With DFT-PBE, we obtain for Ni6MnO8 in R-3m, no. 166 (+1% equibiaxial strain in (0001)) a lattice constant a of 5.983 Å, a lattice constant c of 14.19 Å, a density of 6.059 g/cm³, a mean distance to the nearest neighbour of 2.011 Å, a shortest distance from Ni to its first shell of neighbours of 2.085 Å and a longest distance from Ni to its first shell of neighbours of 2.105 Å.
With DFT-PBEsol, we obtain for YInN2 in R-3m, no. 166 a bulk modulus of 172 GPa.
Calculations on Fe4N in Pm-3m with rSCAN yield a density of states within about 0.2 eV of the Fermi level of 0.581 states/eV per atom, a spin polarisation near the Fermi level of -68.71 % and a largest spin moment on one atom of 3.043 μB. When it is measured, the ordered moment is 2.01 μB (γ' antiperovskite, for Fe, face-centre site Fe II).
With MACE-MPA-0 (machine-learned potential), we obtain for Y2Si2O7 in P21/m a shear modulus (Hill average) of 57.90 GPa, a Young's modulus (Hill average) of 146.6 GPa, a Poisson's ratio (Hill average) of 0.266, a longitudinal speed of sound in a polycrystal of 6.814 km/s, a transverse speed of sound in a polycrystal of 3.846 km/s and an elastic Debye temperature of 537.0 K. When Y2Si2O7 (C2/m) is measured, the shear modulus is 65 GPa, the Young's modulus is 170 GPa and the Poisson's ratio is 0.32.
Calculations on LaSbIn2O6 in P-3m1, no. 164 with MACE-MPA-0+D3(BJ) (machine-learned potential) yield a bulk modulus of 123 GPa.
Calculations on TiMnO4 in Pmn21, no. 31 with DFT-r2SCAN (remark: not the ground state; doubtful: it includes the strain energy of another functional's geometry) yield a formation energy of -2.61 eV/atom.
With MACE-MPA-0 (machine-learned potential), we obtain for Ge5Si3C2 in R3m, no. 160 (+1.5% equibiaxial strain in (0001)) a volume of 18.1 Å³/atom.
Calculations on NbS2Cl2 in C2/m, no. 12 (-1.2% uniaxial strain parallel to [001]) with PBE+D3(BJ) yield a longest distance from Nb to its first shell of neighbours of 2.874 Å and a mean transverse strain of 0.214 %.
With DFT (LDA), we obtain for CaH12O6I2 in P321, no. 150 a mean electron effective mass of 0.39 m_e.
With PET-OMat-S (machine-learned potential), we obtain for Cd3Zn3S5Se in P3m1, no. 156 a shear modulus (Hill average) of 22.96 GPa, a Young's modulus (Hill average) of 60.72 GPa, an elastic constant C11 of 86.33 GPa, an elastic constant C12 of 43.09 GPa, an elastic constant C13 of 36.54 GPa and an elastic constant C33 of 108.0 GPa.
With DFT-PBEsol, we obtain for MnZrO3 in R-3, no. 148 a volume of 12.0 Å³/atom.
Calculations on In2AlAs3 in C2221, no. 20 with PET-OMAD-S+D3(BJ) (machine-learned potential) yield a volume of 25.5 Å³/atom.
Calculations on Ge3Si3N8 in Pm (+3% uniaxial strain along [100], other dimensions held) with HSE06@PBE yield a calculated smallest direct gap of 4.230 eV.
Calculations on strontium aluminum niobate in P4/mmm, no. 123 (+1.5% uniaxial strain parallel to [100]) with DFT-PBEsol (remark: doubtful) yield a hole mass (harmonic mean over directions) of 1.246 m_e.
With DFT-r2SCAN, we obtain for BaCaPd4Bi4 in I4/mmm, no. 139 a calculated band gap of 0.00 eV.
With PET-OMat-S (machine-learned potential), we obtain for Mo3TlN in Pm-3m, no. 221 (with the lattice vectors of Ti3TlN) a longitudinal speed of sound in a polycrystal of 5.482 km/s, a transverse speed of sound in a polycrystal of 2.946 km/s and an elastic Debye temperature of 397.4 K.
With DFT-PBE, we obtain for SnSi5C6 in P3m1, no. 156 a volume of 11.6 Å³/atom.
With DFT-PBE, we obtain for CoRuAl2 in P4/mmm (-1.5% uniaxial strain along [001]) a density of states within about 0.2 eV of the Fermi level of 0.601 states/eV per atom, a mean Fermi velocity of 3.674 10⁵ m/s, an energy relative to the unstrained cell of 2.281 meV/atom and a uniaxial stress, positive in tension of -3.826 GPa.
Calculations on a sheet of PtS2 (+2.4% biaxial strain in its plane) with HSE06@PBE yield an electron affinity of 4.56 eV.
With PET-OMat-S (machine-learned potential), we obtain for Cu6GaPb in Pmm2, no. 25 (-1% uniaxial strain parallel to [100]) a volume of 14.2 Å³/atom.
Calculations on GeSi2O6 in C222, no. 21 (+2% [100] uniaxial strain, lateral dimensions fixed) with PET-OMat-S+D3(BJ) (machine-learned potential) yield an energy relative to the unstrained cell of 3.451 meV/atom and a uniaxial stress, positive in tension of 3.728 GPa.
Calculations on B2NP in P3m1, no. 156 (+1% uniaxial strain parallel to [0001]) with GW (G0W0@PBE) yield a calculated band gap of 1.08 eV.
With PBE+D3(BJ), we obtain for InAl5N3As3 in P3m1, no. 156 (at 4 GPa) a density of states within about 0.4 eV of the Fermi level of 0.219 states/eV per atom.
With DFT (LDA), we obtain for TiV3O8 in P2/m, no. 10 (+1% equibiaxial strain in (001)) a calculated band gap of 0.00 eV.
Calculations on AgZn in P4/mmm (+3% shear strain between [110] and [001]) with TPSS yield a calculated band gap of 0.00 eV. Experiment gives unstrained AgZn (phase not stated) a band gap of 0 eV (metallic, no gap).
With MACE-MPA-0 (machine-learned potential), we obtain for Pd7Al2Ga2 in P-6m2, no. 187 an elastic constant C44 of 4.85 GPa.
With DFT-r2SCAN, we obtain for β-tritin tetranitride a lattice constant a of 8.856 Å, a lattice constant c of 3.439 Å, a density of 5.859 g/cm³, a mean distance to the nearest neighbour of 2.032 Å, a shortest distance from N to its first shell of neighbours of 2.028 Å and a longest distance from N to its first shell of neighbours of 2.058 Å. When Sn3N4 (γ, spinel, Fd-3m) is measured, the density is 7.42 g/cm³.
With DFT (LDA), we obtain for rock-salt rubidium bromide a volume of 37.1 Å³/atom. Experiment gives RbBr (Fm-3m) a volume of 40.65 Å³/atom (diffraction).
With DFT-r2SCAN, we obtain for Cd7ZnSe8 in P3m1, no. 156 (under +3.6% shear between [11-20] and [0001]) a mean distance to the nearest neighbour of 2.615 Å, a shortest distance from Zn to its first shell of neighbours of 2.457 Å and a longest distance from Zn to its first shell of neighbours of 2.580 Å.
Calculations on rutile iron difluoride in P42/mnm, no. 136 with CHGNet 0.3.0 (machine-learned potential) yield a volume of 12.8 Å³/atom. Experimentally, it has a volume of 12.17 Å³/atom (diffraction).
With DFT-PBE, we obtain for TiMoSi4 in F222, no. 22 (+4.5% [001] uniaxial strain, lateral dimensions fixed) a mean distance to the nearest neighbour of 2.584 Å, a shortest distance from Ti to its first shell of neighbours of 2.634 Å and a longest distance from Ti to its first shell of neighbours of 3.266 Å.
Calculations on Hf3ZrO8 in P2/m, no. 10 with revPBE (remark: doubtful) yield a mean electron effective mass of 1.01 m_e.